| crystal | space group | case | lab value | theory | remark | result |
|---|---|---|---|---|---|---|
| Fe9PtPd2 | P4/mmm | - | - | PBEsol | - | volume 12.5 Å³ per atom |
| Ti3Ag | Pm-3m | - | - | revPBE | - | calculated band gap 0.00 eV |
| Hf6BSn2 | P-62m | - | - | PET-OMat-S (machine-learned potential) | - | volume 20.2 Å³ per atom |
| PtZnSeTe | P4/mmm | uniaxially strained by -1.2% along [110] | - | r2SCAN | - | density of states within about 0.2 eV of the Fermi level 0.278 states/eV per atom; mean Fermi velocity 11.15 10⁵ m/s; energy relative to the unstrained cell 1.801 meV/atom; uniaxial stress, positive in tension -2.419 GPa |
| gallium nitride (GaN) | P63/mmc | pressure: 10 GPa | GaN (P63mc) at ambient pressure: shear modulus 118 GPa, Young's modulus 295 GPa (nanoindentation) | GFN1-xTB (tight binding) | - | shear modulus (Hill average) 45.66 GPa; Young's modulus (Hill average) 123.6 GPa; elastic constant C11 252.8 GPa; elastic constant C12 145.6 GPa; elastic constant C13 81.57 GPa; elastic constant C33 183.2 GPa |
| ε-lutetium sulfide | - | uniaxially strained by +2% along [11-20] | - | rSCAN | - | calculated smallest direct gap 3.080 eV |
| monoclinic HfO2 | P21/c | +2.4% biaxial strain in the (001) plane | - | r2SCAN | - | longest distance from Hf to its first shell of neighbours 2.273 Å; strain normal to the (001) plane -2.033 % |
| δ′-dititanium nitride | - | - | a = 4.144, c = 8.787 Å (δ'); Ti2N (P42/mnm): density 4.91 g/cm³ (X-ray density) | PBEsol | - | density 4.926 g/cm³; mean distance to the nearest neighbour 2.030 Å; lattice constant a 4.106 Å; lattice constant c 8.775 Å; mean distance from the Ti site to its 3 nearest neighbours 2.050 Å |
| monoclinic Nb6C5 | C2/m | uniaxially strained by +2.4% along [100] | - | PBE | - | density of states within about 0.4 eV of the Fermi level 0.358 states/eV per atom; energy relative to the unstrained cell 7.476 meV/atom; uniaxial stress, positive in tension 8.421 GPa |
| Sr3ZrTi2O9 | P4/mmm | under biaxial strain of -1.5% in the (001) plane | - | PET-OMAD-S (machine-learned potential) | - | energy relative to the unstrained cell 6.935 meV/atom; mean in-plane stress, positive in tension -6.061 GPa |
| zinc germanium nitride (ZnGeN2) | P-6m2 | - | - | PBE+D3(BJ) | - | density 5.402 g/cm³; mean distance to the nearest neighbour 1.901 Å; lattice constant a 3.293 Å; lattice constant c 5.434 Å; mean distance from the Ge site to its 3 nearest neighbours 1.901 Å |
| Mg4AsBr5 | P-62m | - | - | SevenNet-l3i5 (machine-learned potential) | - | elastic constant C44 17.16 GPa; Poisson's ratio (Hill average) 0.371 |
| PtAuSn2 | P-3m1 | - | - | r2SCAN | - | volume 21.5 Å³ per atom |
| Sr2ZrTiO6 | I4/m | pressure: 1.5 GPa | - | PW91 | - | calculated band gap 2.76 eV |
| MnCu2 | Pnma | uniaxially strained by +1.5% along [100] | - | PBE | - | longest distance from Mn to its first shell of neighbours 2.663 Å; mean transverse strain -0.502 % |
| ScIn4GaN6 | P3m1 | - | - | SCAN | - | hole mass (harmonic mean over directions) 0.359 m_e |
| In3Ga3S2Se4 | Cm | uniaxial [100] strain of -3%, laterally clamped | - | SevenNet-0+D3(BJ) (machine-learned potential) | - | energy relative to the unstrained cell 3.324 meV/atom; uniaxial stress, positive in tension -1.397 GPa |
| alpha-cobalt | P63/mmc | +2.4% (0001) biaxial strain, out-of-plane dimension fixed | - | PET-OMat-S (machine-learned potential) | without LO-TO splitting | top optical phonon 249 cm⁻¹ |
| copper thiophosphate (Cu3PS4) | Pmn21 | +2.25% shear, axes [100] and [001] | unstrained Cu3PS4 (Pmn21): highest zone-centre phonon 539 cm⁻¹ (298 K, A' mode, IR and Raman) | PBEsol | without LO-TO splitting | top optical phonon 491 cm⁻¹ |
| ZnSiN2 | P3m1 | at 1.5 GPa | - | GW (G0W0@PBE) | - | calculated band gap 1.80 eV |
| quartz (silica) | P3221 | - | - | PBE+D4 | - | lowest optical phonon at the zone centre (negative if imaginary) 130.9 cm⁻¹ |
| 27R-silicon carbide | - | uniaxial [11-20] strain of +1.6%, laterally clamped | unstrained SiC (cubic, F-43m): smallest direct gap 6.0 eV (300 K) | PBEsol | - | calculated smallest direct gap 3.061 eV |
| BaSb2O6 | P-31m | -1.2% biaxial strain in the (0001) plane | - | r2SCAN | without LO-TO splitting | top optical phonon 675 cm⁻¹ |
| PbO-type iron telluride | - | - | a = 3.82, c = 6.29 Å (295 K, powder X-ray diffraction), density 6.8 g/cm³ (tetragonal, 298 K) | rev-vdW-DF2 | - | lattice constant a 3.616 Å; lattice constant c 6.474 Å; density 7.198 g/cm³; mean distance to the nearest neighbour 2.566 Å |
| BaSc2ZrO6 | P4/mmm | - | - | PBEsol | - | lattice constant a 3.953 Å; lattice constant c 8.115 Å; density 5.427 g/cm³; mean distance to the nearest neighbour 2.131 Å |
| WMoS2Se2 | - | two-dimensional crystal, +2.25% equibiaxial in-plane strain | - | HSE06@PBE | - | ionization potential 5.65 eV |
| PtAgCu2 | P4/mmm | - | - | revPBE | - | density of states within about 0.2 eV of the Fermi level 0.282 states/eV per atom |
| ordered Ge0.5Si0.5C | P-4m2 | - | - | PBE+D3 | - | calculated band gap 1.59 eV |
| sodium thioarsenate (Na3AsS4) | P-43m | - | - | r2SCAN | - | energy of formation -0.89 eV per atom |
| BaSrZr2O6 | P4/mmm | uniaxially strained by +0.8% along [100] | - | MACE-MPA-0 (machine-learned potential) | - | volume 15.2 Å³ per atom |
| Hf2CN | R-3m | under biaxial strain of +1% in the (11-20) plane | - | r2SCAN | - | lattice constant c 16.02 Å; density 13.08 g/cm³; mean distance to the nearest neighbour 2.287 Å; shortest distance from C to its first shell of neighbours 2.281 Å; longest distance from C to its first shell of neighbours 2.293 Å; strain normal to the (11-20) plane -0.500 % |
| yttrium orthoferrite (YFeO3) | R-3c | with the lattice vectors of YAlO3 | - | PBEsol | - | mean distance to the nearest neighbour 1.955 Å; mean distance from the Fe site to its 6 nearest neighbours 1.895 Å |